First-principles data

GGA-PBEsol predicts that tetragonal Ba2CuHgO4 (space group P4/mmm, #123) has a V/N of 18 Å^3/atom.
PET-MAD-S 1.6 (machine-learned potential) gives orthorhombic C5Ge2Si5 (space group Pmm2, #25) a V/N of 12 Å^3/atom.
GGA-PBEsol predicts that rhombohedral YAlO3 (yttrium orthoaluminate) (space group R32, #155) (-1.2% uniaxial strain parallel to [1-100]) has a V/N of 11 Å^3/atom. As measured, unstrained YAlO3 (P63/mmc) has a volume of 12.34 Å³/atom (diffraction).
MACE-MPA-0 (machine-learned potential) predicts that tetragonal SiO2 (silica) (space group I4/mmm, #139) has a V/N of 18 Å^3/atom. When SiO2 (P3221) is measured, the volume is 12.55 Å³/atom (diffraction).
r2SCAN meta-GGA predicts that cubic perovskite lead metastannate has a V/N of 14 Å^3/atom. When PbSnO3 (Fd-3m) is measured, the volume is 15.39 Å³/atom (diffraction).
PET-OMAD-S (machine-learned potential) predicts that Mg2Pb (space group Fm-3m) (at 4.5 GPa) has a V/N of 24 Å^3/atom. In the lab, Mg2Pb (Fm-3m) at ambient pressure shows a volume of 26.38 Å³/atom (293 K, diffraction).
DFT-LDA predicts that corundum-type titanium(III) oxide has a V/N of 10 Å^3/atom. Experimentally, it has a volume of 10.44 Å³/atom (diffraction).
GGA-PBE predicts that rhombohedral Ga2NTe (space group R-3m, #166) has a V/N of 18 Å^3/atom.
rigid-ion Morse (force field) gives orthorhombic perovskite BTO (+3% isotropic strain within the (001) plane) (remark: doubtful) a V/N of 13 Å^3/atom. In experiments on unstrained BaTiO3 (Amm2), the volume is 12.87 Å³/atom (diffraction).
PBE+D3(BJ) gives PtTe2 (space group P-3m1) a V/N of 24 Å^3/atom. In experiments on it, the volume is 24.43 Å³/atom (diffraction).
GGA-PBEsol predicts that rhombohedral CoNiSi4 (space group R-3m, #166) has a V/N of 13 Å^3/atom.
CHGNet 0.3.0+D3(BJ) (machine-learned potential) predicts that wurtzite aluminum antimonide has a V/N of 29 Å^3/atom. Experiment gives AlSb (F-43m) a volume of 28.86 Å³/atom (diffraction).